First-principles data

Formula & Symmetry & Functional & Result & experiment \\
\hline
Mn2O12PrSb3 & #143 & r2SCAN meta-GGA & density 5.94 g/cm³; energy above competing phases 26 meV/atom & - \\
Ba2Cu4Th3S10 & Fmm2 & r2SCAN meta-GGA & calculated band gap 1.0 eV & - \\
double perovskite AgCl6Rb2Sb & - & HSEsol & volume 29 Å³/atom & - \\
Ge(TeO3)2 & P21/c & DFT (PBE) & density 4.91 g/cm³; energy above competing phases -11 meV/atom; cohesive energy 4.23 eV/atom & - \\
MgSnN2 & Pmn21 & r2SCANh & calculated least direct gap 1.26 eV; calculated band gap with spin-orbit coupling 1.23 eV; density 5.09 g/cm³; energy above competing phases 112 meV/atom & MgSnN2 (alloy, Fm-3m): band gap 2.3 eV \\
BaB2O3F2 & P321 & HSE06 hybrid DFT & calculated least direct gap 8.80 eV; density 4.66 g/cm³; energy above competing phases 52 meV/atom & - \\
AsCeS & #129 & DFT (PBEsol) & density 6.58 g/cm³; states at Fermi level 1.80 per eV per atom & - \\
Ba2FeO6Os & #225 & r2SCAN+U & formation energy -2.3 eV/atom & - \\
As2FeMgMn & #115 & r2SCAN meta-GGA & density 4.55 g/cm³; energy above competing phases 101 meV/atom; cohesive energy 3.43 eV/atom & - \\
Tl2MgSnTe4 & I-42m & HSEsol & net magnetic moment 0.0 μB/atom & - \\
O6Sb2U & #36 & r2SCAN+rVV10 & volume 16 Å³/atom & O6Sb2U (C2/m): volume 14.96 Å³/atom (diffraction) \\
BCuS3Sr & #12 & r2SCAN meta-GGA & net magnetic moment 0.0 μB/atom & - \\